Simulation summary

Sc11Ge10 in I4/mmm was studied in r2SCAN, where its density equals 5.02 g cm⁻³, its energy relative to the most stable decomposition products equals 17 meV per atom, its crystal binding energy relative to isolated atoms equals 4.85 eV/atom and its density of states at the Fermi level equals 0.51 per eV per atom. The (001) surface of Pd5TlAs in P4/mmm was studied in RPBE, where its RPBE ΔE_ads(*H) equals -0.18 eV. Within r2SCAN+rVV10, Sc6SiS5 in C2/m (remark: 100% if the elements aren't told apart) is found to have a dominant facet family's share of the equilibrium crystal shape (ECS) area of 67 %. Within r2SCAN, RuZn4 in I4/m is found to have a V/N of 13.6 Å^3/atom. Within PBEsol against the same mixture relaxed again, ScGe2 in Cmcm (compare: mixture) is found to have a PBEsol energy relative to the mixture of competing phases of -51 meV per atom. Cd4Zn11TiSe16 in I-42m was studied in r2SCAN, where its density equals 5.27 g cm⁻³, its energy relative to the most stable decomposition products equals 46 meV per atom and its crystal binding energy relative to isolated atoms equals 2.86 eV/atom. Within HSE06, as a correction to r2SCAN+rVV10, the (010) surface of Cu2CdGeS4 in Pc is found to have an IP (HSE06, most stable facet) of 5.67 eV and a HSE06 electron affinity of 3.97 eV. Hf36C30F in C2/m (no spin) was studied in r2SCAN, where its V/N equals 13.5 Å^3/atom. Within r2SCAN+rVV10, Zn2InPN4 in Pc (remark: no self-trapped carrier was found) is found to have a STH binding energy of 0.00 eV. Within r2SCAN+U, Ba7BiTi20O36 in P1 is found to have a density of 5.61 g cm⁻³ and an energy relative to the most stable decomposition products of 132 meV per atom. (NO2)AsF6 in P-1 was studied in r2SCAN+rVV10, where its density equals 3.25 g cm⁻³ and its crystal binding energy relative to isolated atoms equals 3.58 eV/atom. The (110) surface of BaV3O8 in P21/m was studied in r2SCAN+U, where its surface energy γ equals 0.63 J/m2. Within r2SCAN, HfZrO in P3m1 is found to have a modulus of rigidity of 104 GPa and a Young's modulus of elasticity of 263 GPa. GdIn in P4/mmm was studied in r2SCAN, where its energy cost of the most favourable interchange of two atoms of different species equals 2.11 eV. Within r2SCAN, an interstitial nitrogen atom (N_i) in Ta2V3C4 in C2/m is found to have an interstitial nitrogen binding energy of 1.81 eV, a relaxation volume Ω_rel of an interstitial nitrogen atom of 3.7 Å^3 and a net spin moment change of the simulation cell after inserting one nitrogen atom of 0.00 Bohr magnetons. CeOs2RhB2 in Cmmm was studied in r2SCAN, where its formation energy per atom equals -0.55 eV/atom. Within r2SCAN+rVV10, Nb2PtTe6(40-3) in C2/m is found to have an E_vac − E_F of 4.91 eV. Within HSE06, SrBeSbH in P4/nmm is found to have a theoretical direct gap E_g^dir of 1.04 eV and a bandgap calculated with spin–orbit coupling (SOC) of 0.80 eV. trigonal HfMo2O8 in P-31c was studied in HSE06, where its theoretical direct gap E_g^dir equals 4.76 eV. Within HSE06, Ni8MnRh15O32 in P1 (remark: the magnetic order is undecided) is found to have a maximum magnetic moment on an individual atom of 3.35 Bohr magnetons, a saturation magnetization of 0.08 T and an energetic preference for ferromagnetism over the lowest-lying alternative ordering of -10 meV per magnetic atom. Ga2GeO5 in Pnnm was studied in HSE06, where its theoretical direct gap E_g^dir equals 4.48 eV and its bandgap calculated with spin–orbit coupling (SOC) equals 4.48 eV. Sm3GaS6 in Cmc21 was studied in HSE06 (remark: 4f levels left out), where its theoretical E_g equals 2.96 eV. Na6MgZr3Si2O8(PO4)4 in P1 was studied in G0W0@r2SCAN, where its theoretical direct–fundamental quasiparticle gap difference (G₀W₀, electron–hole interaction neglected) equals 0.00 eV. gamma-Nb5Si3 was studied in r2SCAN+rVV10, where its V/N equals 16.1 Å^3/atom. When Nb5Si3 (I4/mcm) is measured, the volume is 16.03 Å³/atom (diffraction). BaIn2O4 in P21/c was studied in HSE06, where its theoretical direct gap E_g^dir equals 2.71 eV. As measured, it has a band gap of 2.8 eV (monoclinic, powder, diffuse reflectance). Within r2SCAN+rVV10, MgHg2Cd2Te5 in I-4m2 is found to have a bulk modulus of 42 GPa. Within HSE06 fit to orders, spinel ZnFe2O4 in Fd-3m (transition: either) is found to have a θ_CW (HSE06, fit to magnetic configurations) of 44 K. As measured, ZnFe2O4 (Fd-3m) has a Curie-Weiss temperature of -25 K (roughly, the lowest of crystals that differ in disorder, from the magnetic susceptibility). Within r2SCAN, Ti2Ta2In in R-3m is found to have a modulus of rigidity of 30 GPa and a Young's modulus of elasticity of 84 GPa. Within r2SCAN+rVV10, CdIn4As4S in R3m is found to have a formation energy per atom of -0.43 eV/atom. Within PBEsol, an interstitial hydrogen atom (H_i) in YZr3N4 in Pm-3m is found to have an interstitial hydrogen binding energy of -1.34 eV, a relaxation volume Ω_rel of an interstitial hydrogen atom of 3.3 Å^3 and a net spin moment change of the simulation cell after inserting one hydrogen atom of 0.00 Bohr magnetons. The (01-11) surface of Ce2(CN2)N2 in P-3m1 was studied in r2SCAN, where its surface energy γ equals 0.69 J/m2. Within r2SCAN, an interstitial silicon atom (Si_i) in Sc2O3 in R-3c (remark: may include the filling of a band, with the framework broken) is found to have an interstitial silicon binding energy of -5.65 eV.